Computed values

rhombohedral InTlF6 (R-3) | HSE06 | computed E_g (direct): 4.679 eV
SrAu2SiS4 (I222) | rSCAN | computed E_g (direct): 2.246 eV
triclinic LiMnPO5 (P-1) | HSE06 | computed E_g (direct): 2.709 eV | maximum local spin moment: 2.789 Bohr magnetons
orthorhombic BTe (Fmm2), under +1.12% shear between [010] and [100] | rev-vdW-DF2 | computed E_g (direct): 2.300 eV
hexagonal PtSSe (P6_3mc) | SCAN+rVV10 | computed E_g (direct): 1.188 eV
BaHfV2O8 (P-3m1) | optPBE-vdW | computed E_g (direct): 2.996 eV
scheelite SrWO4 (I41/a), +4.5% shear strain between [001] and [100] | HSE06 | computed E_g (direct): 5.943 eV
C28H26N4S4 (P-1), at 4.5 GPa | HSE06+D3(BJ) (remark: doubtful: the cell isn't fully relaxed) | computed E_g (direct): 1.178 eV
orthorhombic InAlS2Se (Cmc2_1), (010)-plane biaxial strain: +1.5% | DD-r2SCANH | computed E_g (direct): 3.048 eV
stannite copper cadmium germanium selenide, (100)-plane biaxial strain: -3% | HSE06 | computed E_g (direct): 0.898 eV | elastic strain energy: 9.065 meV per atom | direction-averaged in-plane stress σ_ip (positive for tension): -2.086 GPa; vs lab value: unstrained Cu2CdGeSe4 (I-42m): band gap 1.14 eV (powder, external quantum efficiency edge)
cubic Ni4SnSiO8 (F-43m), ↑↑↓↓ spin order | r2SCANh | computed E_g (direct): 2.954 eV | maximum local spin moment: 1.704 Bohr magnetons | magnetic energy difference E − E(FM start): 9.704 meV per Ni atom
trigonal SnZnSe2 (P3m1), under 2 GPa pressure | GW (G0W0@HSE06) | computed E_g (direct): 1.134 eV